CaHfO₃ in R3c, no. 161 by hybrid DFT (HSE06) -> calculated minimum vertical gap between the valence and conduction bands 6.43 eV, calculated band gap including spin-orbit coupling 6.36 eV, mass density 6.79 g/cm^3, energy relative to competing phases 12 meV per atom
ordered Mg₀.₂Cd₀.₈O in R3̄m, no. 166 by hybrid DFT (HSE06) -> calculated minimum vertical gap between the valence and conduction bands 1.49 eV, calculated band gap including spin-orbit coupling 1.48 eV
ordered Cd₀.₅Zn₀.₅O in R3̄m, no. 166 by hybrid DFT (HSE06) -> calculated minimum vertical gap between the valence and conduction bands 1.61 eV, calculated band gap including spin-orbit coupling 1.52 eV
CaGeO₃ perovskite in Pnma, no. 62 by r2SCANh -> calculated minimum vertical gap between the valence and conduction bands 3.88 eV, calculated band gap including spin-orbit coupling 3.83 eV, mass density 5.21 g/cm^3, energy relative to competing phases 64 meV per atom [observed: density 5.17 g/cm³ (perovskite)]
CaO₅Zn₄ in P3m1, no. 156 by hybrid DFT (HSE06) -> calculated minimum vertical gap between the valence and conduction bands 2.03 eV
PbTeSe3 in P21/c by hybrid DFT (HSE06) -> calculated minimum vertical gap between the valence and conduction bands 1.58 eV, calculated band gap including spin-orbit coupling 1.36 eV
double perovskite Ba₂MgO₆U by hybrid DFT (HSE06) -> calculated minimum vertical gap between the valence and conduction bands 3.95 eV, calculated band gap including spin-orbit coupling 3.63 eV
pyrargyrite (Ag₃S₃Sb) by hybrid DFT (HSE06) -> calculated minimum vertical gap between the valence and conduction bands 2.32 eV, calculated band gap including spin-orbit coupling 1.64 eV [observed: band gap 1.91 eV (single crystal, 300 K, optical absorption edge)]
InLa₃O₆ in Cmc2₁, no. 36 by hybrid DFT (HSE06) -> calculated minimum vertical gap between the valence and conduction bands 4.41 eV, calculated band gap including spin-orbit coupling 4.25 eV
Cs2Hg3Se4 in Ibam by hybrid DFT (HSE06) -> calculated minimum vertical gap between the valence and conduction bands 2.28 eV [observed: band gap 2.6 eV]
Ag₇F₄₈K₂₄Sb in P1̄, no. 2 by hybrid DFT (HSE06) -> calculated minimum vertical gap between the valence and conduction bands 1.47 eV
La₂O₅Pd₂ in P4₂/m, no. 84 by hybrid DFT (HSE06) -> calculated minimum vertical gap between the valence and conduction bands 3.01 eV, mass density 7.54 g/cm^3, energy relative to competing phases -56 meV per atom [observed: density 7.555 g/cm³ (powder, X-ray)]
chalcopyrite As₂SiZn by HSE06+D3 -> calculated minimum vertical gap between the valence and conduction bands 1.70 eV, mass density 4.86 g/cm^3, energy relative to competing phases -101 meV per atom [observed: smallest direct gap 2.13 eV (300 K, A transition, electroreflectance), density 4.7 g/cm³ (chalcopyrite)]
FeNiS₄ in P2₁/c, no. 14 by hybrid DFT (HSE06) -> calculated minimum vertical gap between the valence and conduction bands 2.19 eV
hexagonal ErInO₃ by hybrid DFT (HSE06) (remark: 4f levels left out) -> calculated minimum vertical gap between the valence and conduction bands 3.74 eV, calculated band gap including spin-orbit coupling 3.47 eV
CdCu₂GeS₃Te in Cm, no. 8 by hybrid DFT (HSE06) -> calculated minimum vertical gap between the valence and conduction bands 1.26 eV, calculated band gap including spin-orbit coupling 1.23 eV, mass density 5.04 g/cm^3, energy relative to competing phases 32 meV per atom
BaN₃W in P2₁/c, no. 14 by hybrid DFT (HSE06) -> calculated minimum vertical gap between the valence and conduction bands 2.46 eV, calculated band gap including spin-orbit coupling 2.27 eV, mass density 7.19 g/cm^3, energy relative to competing phases 54 meV per atom
Cu₂In₂S₅Zn in C222₁, no. 20 by hybrid DFT (HSE06) -> calculated minimum vertical gap between the valence and conduction bands 1.45 eV, calculated band gap including spin-orbit coupling 1.45 eV
cubic SZn by hybrid DFT (HSE06) -> calculated minimum vertical gap between the valence and conduction bands 3.37 eV [observed: band gap 3.6 eV (sphalerite)]
IrSeSn in P2₁/c, no. 14 by hybrid DFT (HSE06) -> calculated minimum vertical gap between the valence and conduction bands 1.37 eV, calculated band gap including spin-orbit coupling 0.91 eV
Be₂S₃Zn in Fdd2, no. 43 by hybrid DFT (HSE06) -> calculated minimum vertical gap between the valence and conduction bands 4.08 eV
GeSiTe₃ in P2₁/c, no. 14 by hybrid DFT (HSE06) -> calculated minimum vertical gap between the valence and conduction bands 1.77 eV, calculated band gap including spin-orbit coupling 1.56 eV
ordered Mg₀.₈Hg₀.₂S in Cmc2₁, no. 36 by hybrid DFT (HSE06) -> calculated minimum vertical gap between the valence and conduction bands 3.33 eV, calculated band gap including spin-orbit coupling 3.31 eV
La6UO12 in R-3 by hybrid DFT (HSE06) -> calculated minimum vertical gap between the valence and conduction bands 3.74 eV